monoclinic InGa₂PAs₂ [Cm] | HSE06 hybrid DFT | calculated widest DOS gap near the Fermi level E_F 1.202 eV | calculated electronic gap between occupied and empty levels 1.202 eV
defect chalcopyrite MnGa₂Se₄ | r2SCAN meta-GGA | unit-cell parameter a 5.701 Å | c 10.85 Å [measured: a = 5.676, c = 10.76 Å (diffraction)]
monoclinic V₆Mo (100) [C2/m], 4.4 Å thick film | r2SCAN meta-GGA | surface energy σ 2.95 J/m^2
B-Nb₂O₅, rhodium substitutional on niobium, site fraction 1/8 | r2SCAN-L | total magnetization of the cell 2 μB | largest atomic spin magnetic moment 0.864 μB